{"compound": "MoNbS2Se2", "space_group": "#187", "method": "r²SCAN+D3(BJ)", "mean density of states in a window of roughly ±0.2 eV centred on E_F [states/eV per atom]": 0.533, "G_VRH [GPa]": 31.50, "isotropic Young's modulus in the Voigt–Reuss–Hill (VRH) scheme [GPa]": 79.03, "elastic modulus C11 [GPa]": 185.8, "elastic modulus C12 [GPa]": 55.37, "elastic modulus C13 [GPa]": 10.50}
{"compound": "WGa2", "space_group": "#63", "method": "PBEsol", "mean density of states in a window of roughly ±0.2 eV centred on E_F [states/eV per atom]": 0.256, "G_VRH [GPa]": 107.9, "isotropic Young's modulus in the Voigt–Reuss–Hill (VRH) scheme [GPa]": 269.6, "polycrystalline Poisson's ratio ν (Hill average)": 0.249, "longitudinal sound speed in the polycrystalline material [km/s]": 5.188, "transverse wave speed c_T in a polycrystalline solid [km/s]": 2.997}
{"compound": "Pt2AgAu", "space_group": "P2/m", "system": "+2% biaxial strain in the (001) plane", "method": "HISS", "lowest q = 0 optical phonon frequency ν_opt (minus sign if imaginary) [cm-1]": 74.73}
{"compound": "BaRuAs", "space_group": "#129", "method": "HSEsol", "elastic modulus C33 [GPa]": 30.87, "elastic modulus C44 [GPa]": 5.68, "polycrystalline Poisson's ratio ν (Hill average)": 0.247}
{"compound": "Cs3RbNa2P2", "space_group": "#156", "method": "SCAN", "cell volume per atom [Å³ per atom]": 37.3}
{"compound": "NaAuF4", "space_group": "#140", "method": "SevenNet-l3i5 (machine-learned potential)", "cell volume per atom [Å³ per atom]": 14.8, "experiment": "volume = 13.90 Å³/atom (diffraction)"}
{"compound": "MgZnS2", "space_group": "#33", "system": "biaxially strained by +0.5% in the (001) plane", "method": "PBEsol", "remark": "without LO-TO splitting", "highest optical phonon frequency at Γ [cm-1]": 355}
{"compound": "gray tin (Sn)", "system": "[001] axis strained uniaxially by +1.6%", "method": "LDA+SOC", "mean density of states in a window of roughly ±0.2 eV centred on E_F [states/eV per atom]": 0.093}
{"compound": "MgCdTe2", "space_group": "#123", "method": "rSCAN", "mean density of states in a window of roughly ±0.2 eV centred on E_F [states/eV per atom]": 0.305, "average v_F [10⁵ m/s]": 3.550}
{"compound": "In2P2S2Te3Se3", "space_group": "#1", "method": "r²SCAN+D4", "hole effective mass (harmonic mean over directions) [m_0]": 0.683}
{"compound": "Sn5GeC4", "space_group": "#44", "method": "HSE06", "calculated energy gap [eV]": 0.00}
{"compound": "TaWS3Te", "space_group": "#156", "system": "[1-100] axis strained uniaxially by +1%", "method": "r²SCAN+D3(BJ)", "cell volume per atom [Å³ per atom]": 20.4}
{"compound": "CsPbTlCl6", "space_group": "P312", "method": "mBEEF", "calculated energy gap [eV]": 2.31}
{"compound": "VFePtPd", "space_group": "#119", "method": "PBEsol", "remark": "doubtful", "mean density of states in a window of roughly ±0.2 eV centred on E_F [states/eV per atom]": 0.911, "average v_F [10⁵ m/s]": 2.732, "spin polarisation near the Fermi level [%]": -60.38, "G_VRH [GPa]": 95.62, "isotropic Young's modulus in the Voigt–Reuss–Hill (VRH) scheme [GPa]": 250.1, "elastic modulus C11 [GPa]": 283.4}
{"compound": "Sr2AgP", "space_group": "#166", "method": "LAK", "calculated energy gap [eV]": 1.14}
{"compound": "Si2ClF5", "space_group": "#107", "method": "HSE06", "lowest q = 0 optical phonon frequency ν_opt (minus sign if imaginary) [cm-1]": -68.69}
{"compound": "Sr2AgCuS4", "space_group": "#12", "method": "PBEsol", "cell volume per atom [Å³ per atom]": 23.1}
{"compound": "BaSi", "space_group": "#63", "method": "HISS", "lowest q = 0 optical phonon frequency ν_opt (minus sign if imaginary) [cm-1]": 81.33}
{"compound": "InB3P2Sb2", "space_group": "P3m1", "method": "HSE06", "formation energy per atom [eV per atom]": 0.22}
{"compound": "SrGa3Al4", "space_group": "P4/mmm", "method": "PBEsol", "elastic modulus C33 [GPa]": 119.9, "elastic modulus C44 [GPa]": 45.80, "polycrystalline Poisson's ratio ν (Hill average)": 0.254, "longitudinal sound speed in the polycrystalline material [km/s]": 5.151, "transverse wave speed c_T in a polycrystalline solid [km/s]": 2.959, "θ_D from the mean sound velocity [K]": 361.1}
{"compound": "MoPt", "space_group": "#123", "method": "MACE-MPA-0 (machine-learned potential)", "remark": "without LO-TO splitting", "highest optical phonon frequency at Γ [cm-1]": 168}
{"compound": "Cu3VS3Se", "space_group": "#160", "method": "PBEsol", "remark": "without LO-TO splitting", "highest optical phonon frequency at Γ [cm-1]": 444}
{"compound": "Ca2PbSe3", "space_group": "P-3m1", "method": "r²SCAN", "density ρ [g cm⁻³]": 5.286, "mean nearest-neighbour (NN) spacing [Å]": 2.997, "lattice parameter along the a axis [Å]": 4.253, "unit-cell parameter c [Å]": 10.52, "mean distance between the lead site and the 6 closest atoms [Å]": 3.088}
{"compound": "YScW10", "space_group": "#12", "method": "WC", "mean density of states in a window of roughly ±0.4 eV centred on E_F [states/eV per atom]": 0.657}
{"compound": "V2CuSi", "space_group": "P4/mmm", "method": "revTPSS", "cell volume per atom [Å³ per atom]": 12.3}
{"compound": "Na2BaS2", "space_group": "#139", "method": "rSCAN", "hole effective mass (harmonic mean over directions) [m_0]": 0.758}
{"compound": "Ta2WTiC4", "space_group": "Cmmm", "method": "r²SCAN", "mean density of states in a window of roughly ±0.2 eV centred on E_F [states/eV per atom]": 0.297}
{"compound": "AlSnO3", "space_group": "#162", "method": "MS-B86bl", "formation energy per atom [eV per atom]": -2.08}
{"compound": "In3AlN2SbP", "space_group": "#8", "method": "PET-OMAD-S (machine-learned potential)", "remark": "without LO-TO splitting", "highest optical phonon frequency at Γ [cm-1]": 649}
{"compound": "BaSrTe2", "space_group": "#166", "system": "[11-20] axis strained uniaxially by +3%", "method": "PBEsol+D3", "lowest q = 0 optical phonon frequency ν_opt (minus sign if imaginary) [cm-1]": 82.64}
{"compound": "MgCdZnTe3", "space_group": "#44", "method": "RS-DDH", "calculated energy gap [eV]": 2.21}
{"compound": "MoW2Mn6Pt3", "space_group": "#12", "method": "r²SCAN", "remark": "doubtful: it includes the strain energy of another functional's geometry", "energy of mixing ΔE_mix (reference states: MoMn2Pt and WMn2Pt, both in space group P4/mmm) [meV atom⁻¹]": 0.778}